Simulation summary

We ran DFT-HSE06 on monoclinic Li2ZrF6 (No. 14) and found that its theoretical minimum direct band gap is 8.66 eV.
When Ta2WTe6 (P3m1) is calculated with DFT-r2SCAN, the hyperbolic bandwidth is 0.06 eV, the chroma in the L*a*b* color space is 3, the L* is 70, the colour coordinate a* is -3, the colour coordinate b* is 0.00 and the smallest principal value of ħω_p is 0.55 eV.
When Y4Sn3 (I-43d) is calculated with a learned potential, quasi-harmonic to first order, on a structure that the potential relaxed and DFT didn't, the thermal expansion coefficient along the c axis at room temperature from a machine-learned potential is 10.0 10⁻⁶/K.
When SrGeTeO6 (No. 149) is calculated with DFT-HSE06, the theoretical minimum direct band gap is 5.43 eV, the ρ_calc is 5.26 g/cc and the energy relative to the most stable decomposition products is -64 meV/atom.
When CuZn3 (Pmm2) is calculated with DFT-r2SCAN, the magnetic moment per atom is 0.0 μB/atom.
As measured, CaCO3 (R-3c) has a volume of 12.25 Å³/atom (diffraction). When calcite CaCO3 is calculated with DFT-r2SCAN, the V/N is 12 Å³/atom.
When Li2NiSi (R-3m) is calculated with DFT-r2SCAN, the formation enthalpy is -0.4 eV per atom.
When MgCu2-type BaRh2 is calculated with DFT-r2SCAN, the hyperbolic bandwidth is 0.00 eV, the chroma in the L*a*b* color space is 15, the L* is 80, the colour coordinate a* is -2, the colour coordinate b* is 14 and the smallest principal value of ħω_p is 3.97 eV.
We ran DFT-HSE06 on CuNbOCl4 (No. 85) and found that its theoretical minimum direct band gap is 1.76 eV.
We ran DFT-r2SCAN on chalcopyrite ZnSnAs2 (No. 122) and found that its magnetic moment per atom is 0.0 μB/atom.
When BaRu2Sn2 (Fddd) is calculated with DFT-r2SCAN, the quasi-static Q_LSPR (−ε_1/ε_2) at 633 nm is 0.00, the reflectance R at λ = 633 nm is 51 %, the T_vis (daylight, 10 nm thick film) is 31 %, the reflectance difference between polarizations at 633 nm is 12 points, the ⟨ε_2^inter⟩ (λ = 800–2500 nm) is 27.5 and the mean absorption cross section per unit volume of a small sphere in water at wavelengths from 700 to 1350 nm is 5.8 μm² per μm³.
We ran DFT-PBEsol on Nb2CN (P-6m2) and found that its V/N is 11 Å³/atom.
As measured, Cr2S3 (phase not stated) has a formation enthalpy of -110 kcal/mol, or -0.954 eV/atom (298 K). We ran r2SCAN+rVV10 on chromium sulfide (Cr2S3) (No. 167) and found that its formation enthalpy is -1.1 eV per atom.
When CuBe2Al intermetallic (No. 225) is calculated with DFT-r2SCAN, the formation enthalpy is 0.1 eV per atom.
When barium tin antimonide (BaSn2Sb2) (No. 164) is calculated with r2SCAN+rVV10, the theoretical electronic band gap is 0.2 eV.
We ran DFT-r2SCAN on CaSiF6 (R-3) and found that its electronic dielectric constant is 1.89, its lowest optical phonon frequency at Γ is 93 cm-1 and its highest zone-centre phonon wavenumber with the longitudinal-optical (LO) correction is 838 cm-1.
We ran DFT-r2SCAN on barium silver oxide (BaAgO2) (No. 131) and found that its energy relative to the most stable decomposition products is 49 meV/atom and its total DOS at the Fermi energy is 0.10 per eV per atom.
We ran DFT-HSE06 on SiOSe (P21/c) and found that its theoretical electronic band gap is 4.5 eV.
We ran DFT-r2SCAN on ScTc3C (Pm-3m) and found that its highest magnetic moment on any atom is 0.51 μ_B, its magnetization is 0.39 T, its magnitude of the spin polarization at the Fermi level is 12 % and its energy gain of the FM state over the most stable alternative spin configuration is 27.9 meV per magnetic atom.
When iron chromium selenide (FeCr2Se4) (No. 12) is calculated with DFT-r2SCAN, the hole effective mass in the heaviest direction is 1.98 m_0, the vertical energy spacing from the valence band edge to the next band below is 0.32 eV, the smallest splitting between the lowest and next conduction bands near the conduction band minimum is 0.00 eV and the minimum VB1–VB2 splitting over states near the VBM is 0.03 eV.
We ran DFT-r2SCAN on hexagonal Lu(OH)3 and found that its ρ_calc is 6.54 g/cc, its energy relative to the most stable decomposition products is 11 meV/atom and its cohesive energy per atom is 4.90 eV per atom.
In the lab, Sr2MgMoO6 (I4/m) shows a band gap of 2.7 eV (powder, diffuse reflectance). We ran r2SCAN+U on strontium magnesium molybdenum oxide (Sr2MgMoO6) (No. 14) and found that its theoretical minimum direct band gap is 2.64 eV.
We ran PBEsol with the coupling to phonons on BaIn2Ga2 intermetallic (No. 139) and found that its electronic heat capacity coefficient γ_el is 2.87 mJ/(mol K²).
When AgPbMgF5 (C2/c) is calculated with DFT-r2SCAN, the ρ_calc is 6.76 g/cc, the energy relative to the most stable decomposition products is 5 meV/atom and the cohesive energy per atom is 4.16 eV per atom.